Calculated properties

| crystal | symmetry | theory | remark | calculated E_gap [eV] | experimental value |
|---|---|---|---|---|---|
| antifluorite Na2Se | - | HSE06 | - | 3.0 | - |
| Z-phase CrTaN | P4/nmm | PBE | - | 0.0 | - |
| Rb2LiAlF6 | Fm-3m | HSE06 | - | 9.7 | - |
| UO2(OH)2 | P2_1/c | HSE06 | - | 4.7 | - |
| Li4Si3O8 | P-4 | HSE06 | - | 7.0 | - |
| NaCdAs | P6_3/mmc | HSE06 | - | 0.5 | - |
| BaMnFe3O7 | P3 | r²SCAN+U | - | 1.6 | - |
| LiAlSiI4Br4 | P2_13 | HSE06 | - | 3.8 | - |
| PmPtBi | F-43m | r²SCAN | 4f levels left out | 0.0 | - |
| rosiaite (PbSb2O6) | - | HSEsol | - | 3.4 | band gap = 3.54 eV (powder, UV-vis diffuse reflectance) |
| ZrFe2P2 | I4/mmm | r²SCAN | - | 0.0 | - |
| EuBeSiO4 | P6_3 | r²SCAN+rVV10 | - | 0.5 | - |